Computed values

According to DFT-r2SCAN, LaYO4 (#8) (remark: without LO-TO splitting) has a top optical phonon of 853 cm⁻¹.
According to GW (G0W0 from r²SCAN), Mg2ZnO3 (I4/mmm) (+2.4% uniaxial strain along [110], other dimensions held) has a calculated smallest direct gap of 5.541 eV.
At the DFT-r2SCAN level, GaIn3As4 (#164) ([1-100]–[0001] shear strain: +4.5%) shows a lowest optical phonon at the zone centre (negative if imaginary) of 32.37 cm⁻¹.
According to DFT-HSE06, VFeB2 (#38) (external pressure of 10 GPa) has a calculated band gap of 0.00 eV.
At the SevenNet-0+D3(BJ) (machine-learned potential) level, ScGeTe3 (#162) shows a lowest optical phonon at the zone centre (negative if imaginary) of 32.78 cm⁻¹.
At the DFT-PBEsol level, Co4Pd (#71) shows a lowest optical phonon at the zone centre (negative if imaginary) of 109.5 cm⁻¹.
At the r²SCAN+D3(BJ) level, Zn2SeS (#115) (superlattice with a 4 + 4 repeat) shows a volume of 20.8 Å³ per atom.
According to DFT-r2SCAN, Cu3AuSn2 (#164) has a resistivity times mean free path, ρλ (along c) of 10.27 10⁻¹⁶ Ω m².
According to DFT (LDA), TiLi2 (#191) has a volume of 15.5 Å³ per atom.
According to DFT-r2SCAN, Pd5SnSi (#123) has an energy of formation of -0.62 eV per atom.
According to DFT-PBEsol, magnesium orthosilicate (#36) (+2.4% isotropic strain within the (001) plane) has a static permittivity of 21.3. Experimentally, unstrained Mg2SiO4 (forsterite, Pnma) has a static permittivity of 6.2 (at 1 MHz).
At the DFT-PBEsol level, K2NaH2F (#8) (ε_biax = +2.4% in the (001) plane, all other strains zero) shows a calculated band gap of 3.04 eV.
At the DFT-PBEsol level, In6P3As2Sb (#156) shows an energy of formation of -0.15 eV per atom.
At the GW (G0W0 from r²SCAN) level, tetragonal copper cadmium germanium selenide (-3.6% isotropic strain within the (001) plane) shows a calculated band gap of 0.37 eV. In the lab, unstrained Cu2CdGeSe4 (tetragonal stannite, I-42m) shows a band gap of 1.2 eV (single crystal, 300 K, optical absorption).
At the SevenNet-0 (machine-learned potential) level, Pb2AlTaO6 (#225) (external pressure of 3 GPa) shows a volume of 12.2 Å³ per atom.
At the DFT-PBEsol level, CuNbAl2 (#123) (in the unit cell of TiNbAl2) shows a calculated band gap of 0.00 eV.
At the CHGNet 0.3.0 (machine-learned potential) level, aluminium vanadate (#216) (-1% isotropic strain within the (001) plane) (remark: without LO-TO splitting) shows a top optical phonon of 955 cm⁻¹.
According to DFT-PBEsol, Ti2Si5C7 (R3m) (remark: doubtful) has a mean electronic relative permittivity of 10.70 and a long-wavelength refractive index (mean over directions) of 3.271.
At the DFT-HSE06 level, NbCoPb (#216) shows a calculated smallest direct gap of 1.588 eV.
According to DFT-PBEsol, RbAsS2 (#9) (ε_biax = +2% in the (010) plane, all other strains zero) has an energy relative to the unstrained cell of 2.796 meV/atom and a mean in-plane stress, positive in tension of 0.666 GPa.
According to HSEsol, Sc2AlSi2 (#71) has a volume of 17.1 Å³ per atom.
According to optB86b-vdW, Ba3SrCd2S6 (#8) has a calculated smallest direct gap of 2.062 eV.
At the r²SCAN+D3(BJ) level, V3Mo2 (I4/mmm) shows an energy of formation of -0.11 eV per atom.
At the DFT-r2SCAN level, Pd2GeSi (#26) (in the unit cell of Ni2GeSi) shows a resistivity at 300 K of 8.4 μΩ cm.